formula; symmetry; system; theory; remark; V/N [Å³ per atom]; experiment
La2PdSi3; C2; -; DFT-PBEsol; -; 21; -
MnNiPdO6; P312; -; r2SCAN+rVV10; -; 10; -
SO2; P21; at 1.5 GPa; vdW-DF-C09; -; 14; SO2 (Aea2) at ambient pressure: volume = 18.45 Å³/atom (143 K, diffraction)
ordered Mg0.2Zn0.8Se0.2Te0.8; R3m; -; DFT-r2SCAN; -; 28; -
RaInO6I; P312; -; DFT-r2SCAN; -; 17; -
Ba2CdBi2; Cmc21; -; DFT-r2SCAN; -; 40; -
Cu3AgIn2; P1; -; PET-OMat-S (machine-learned potential); doubtful; 16; -
10H-SiC; P3m1; +0.5% [0001] uniaxial strain; GFN1-xTB (tight binding); -; 11; unstrained SiC (P3m1): volume = 10.34 Å³/atom (diffraction)
GeBi4Te7; P-3m1; -2.4% [11-20] uniaxial strain; rVV10; -; 34; -
KFeO6Cl; P312; -; DFT-r2SCAN; -; 13; -
SrNiCuGa; R3m; -; DFT-r2SCAN; -; 20; -
Ag5Cu; Pmmm; -; DFT-r2SCAN; -; 16; -